First-principles data

* orthorhombic Na2(H2SeO3)(SeO4)·H2O (Cmc2_1): r²SCAN calculated band gap 5.13 eV
* Cs2Ni3S4 (P63/mmc): r²SCAN+rVV10 calculated band gap 1.12 eV
* SrSbF7 (P-1): r²SCAN calculated band gap 4.87 eV
* Bi3ScO7 (C2221): r²SCAN calculated band gap 0.00 eV
* trigonal Ba3CaSn2O6 (P-3m1): r²SCAN calculated band gap 2.16 eV
* monoclinic YCuMgSe3 (P2_1/m): r²SCAN calculated band gap 0.98 eV
* monoclinic AuSn2As3 (Cc): r²SCAN+rVV10 calculated band gap 0.00 eV
* cubic lithium sulfide: r²SCAN calculated band gap 3.87 eV
* orthorhombic MnV2O5 (Cmcm): r²SCAN+U calculated band gap 1.05 eV
* triclinic Ba4Bi2O9 (P-1): r²SCAN calculated band gap 1.36 eV
* hexagonal ordered W0.5Mo0.5Se2 (P-6m2): r²SCAN+rVV10 calculated band gap 1.03 eV; vs experimental value: W0.5Mo0.5Se2 (monolayer, P63/mmc): optical gap 1.57 eV (monolayer, 300 K, photoluminescence)
* orthorhombic CsMg(NH)(NH2) (Pnma): r²SCAN+rVV10 calculated band gap 2.41 eV
* trigonal ordered CdTe0.8Se0.2 (P3m1): r²SCAN+rVV10 calculated band gap 0.77 eV; vs experimental value: CdTe0.8Se0.2 (alloy, F-43m): band gap 1.43 eV (photoluminescence)
* orthorhombic AuTe2Cl (Cmcm): r²SCAN+rVV10 calculated band gap 0.00 eV
* triclinic ZnV2O2F8 (P-1): r²SCAN+rVV10 calculated band gap 3.55 eV
* CaCu4P2 (P42/mnm): r²SCAN calculated band gap 0.00 eV
* olivine-type Mg2SnSe4: r²SCAN+rVV10 calculated band gap 1.86 eV
* monoclinic SrCaMnGaO5 (C2): r²SCAN+U calculated band gap 1.33 eV
* monoclinic AlCl3 (aluminum chloride) (C2/m): r²SCAN+rVV10 calculated band gap 5.77 eV
* orthorhombic BiGaSe3 (Ama2): r²SCAN+rVV10 calculated band gap 1.55 eV
* monoclinic BaNi(SO4)2 (C2/m): r²SCAN+U calculated band gap 4.48 eV
* tetragonal ZnNi2F6 (P4_2/mnm): r²SCAN+U calculated band gap 4.84 eV
* TeO2 (P-1): r²SCAN+rVV10 calculated band gap 3.02 eV; vs experimental value: TeO2 (P41212): optical gap 3.5 eV
* orthorhombic Cu2OF2 (Ibam): r²SCAN calculated band gap 0.00 eV